Simulation summary

HSEsol gives SrTiO₃ [R3m] a computed band gap of 3.35 eV. In experiments on SrTiO3 (cubic perovskite), the band gap is 3.3 eV (stated as direct at zone centre).
GGA-PBE predicts that HfSn₃O₈ [C2/m] (+1.6% equibiaxial strain in (001)) has a computed band gap of 1.82 eV.
GGA-PBE gives NaScHf2O6 [Pmm2] (at 4.5 GPa) a computed band gap of 3.20 eV.
HSE06+D3(BJ)-ATM gives Y₂Sc₃Al₂InN₈ [Pmm2] (+3.6% shear, axes [100] and [010]) a computed band gap of 1.67 eV.
HSE06@PBE predicts that InGa₂AlSb₄ [Pmm2] (-2.25% equibiaxial strain in (100)) has a computed band gap of 0.75 eV.
GGA-PBE gives a 2D sheet of LiBiBr₄ (ε_biax = -0.5% in plane) a computed band gap of 2.51 eV.
vdW-DF2 gives Pt3NiAl4 [R3] a computed band gap of 0.00 eV.
HSE gives CdCl₂ [R3̄m] (+0.75% equibiaxial strain in (0001)) a computed band gap of 4.51 eV. As measured, unstrained CdCl2 (R-3m) has a band gap of 6.4 eV (single crystal, near-normal-incidence reflectance).
r2SCANh predicts that Cd₅S₂Se₂Te [I4̄m2] (uniaxial [001] strain of -3%) has a computed band gap of 1.60 eV.
AM05 gives PbCdSSe [P4/mmm] a computed band gap of 0.00 eV.
GLLB-SC predicts that Ge3Si3N8 [C2] (+1% uniaxial strain along [100], other dimensions held) has a computed band gap of 4.31 eV.
GGA-PBEsol predicts that WSiGe [P3₂12] (uniaxial [0001] strain of +0.75%) has a computed band gap of 0.00 eV.
optB86b-vdW predicts that GeSi3C3Sn [P3m1] (at 6 GPa) has a computed band gap of 0.00 eV.
r²SCAN gives MoReS₂Se₂ [P3m1] (P = 3 GPa) a computed band gap of 0.00 eV.
GLLB-SC predicts that Ge₅STe₄ [Cm] (+2.4% equibiaxial strain in (001)) has a computed band gap of 0.60 eV.
GGA-PBEsol gives Mg₂Zn₃O₅ [Cm] (+2.4% equibiaxial strain in (001)) a computed band gap of 1.46 eV. In experiments on Zn0.6Mg0.4O (alloy, wurtzite, P63mc), the optical gap is 4.35 eV (film, 298 K, direct-gap plot, excitonic edge, barrier layer, optical transmittance).
HSE03 gives a sheet of GeSb2STe3 (-1.5% uniaxial strain in its plane, at right angles to a shortest lattice vector) a computed band gap of 0.50 eV.
r2SCAN+SOC gives SnSi7C8 [P3m1] (-2.4% biaxial strain in the (0001) plane) a computed band gap of 0.81 eV.
r²SCAN predicts that MgNiO2 [R-3m] has a computed band gap of 2.66 eV.
rSCAN gives Ba4GeSeTe4 [R3m] a computed band gap of 1.00 eV.
r²SCAN predicts that BaTiO₃ [Pm3̄m] (in the PbTiO₃ lattice) has a computed band gap of 2.28 eV. Measurements on unstrained BaTiO3 (Pm-3m) find a band gap of 3.41 eV (thermal gap from high-temperature equilibrium conductivity (above 600 C), conductivity minimum vs PO2).
GFN1-xTB (tight binding) predicts that SnGe₉Si₆ [P3m1] (+2.4% biaxial strain parallel to (0001), zero out-of-plane strain) (remark: doubtful: so small a gap may close between the k-points) has a computed band gap of 0.07 eV.
HSE06@PBE predicts that Ge₃N₄ [I4̄3d] has a computed band gap of 3.33 eV.
GGA-PBEsol gives K2AgBi [Cmcm] (-0.75% uniaxial strain along [100]) a computed band gap of 0.69 eV.
GGA-PBEsol gives Ga3AlSb4 [Cm] (+1.2% biaxial strain in the (001) plane) (remark: doubtful: the gap is so narrow that the bands may be crossed or inverted) a computed band gap of 0.05 eV.
HSE06@PBE predicts that thortveitite-type In₂Ge₂O₇ [C2/m] (P = 10 GPa) has a computed band gap of 4.13 eV. In experiments on In2Ge2O7 (C2/m) at ambient pressure, the band gap is 4.43 eV.
mBJ predicts that natrite (Na₂CO₃) (ε = +3% along [001], all other strain components zero) has a computed band gap of 7.46 eV.
GGA-PBEsol predicts that MoW2S9 [Cmmm] (at 3 GPa) has a computed band gap of 0.00 eV.
r²SCAN gives RbAgO [I4/mmm] (-1% equibiaxial strain in (001)) a computed band gap of 1.87 eV.
GW (G0W0@PBE) predicts that ScInAl₂N₄ [P3m1] (-2.25% biaxial strain parallel to (112̄0), zero out-of-plane strain) has a computed band gap of 2.81 eV.
HSE06@PBE predicts that ZrSiO₄ [Cmmm] has a computed band gap of 3.40 eV. As measured, ZrSiO4 (phase not stated) has a band gap of 6.5 eV (approximate).
revPBE predicts that ZrWSiN [R3m] (P = 15 GPa) has a computed band gap of 0.00 eV.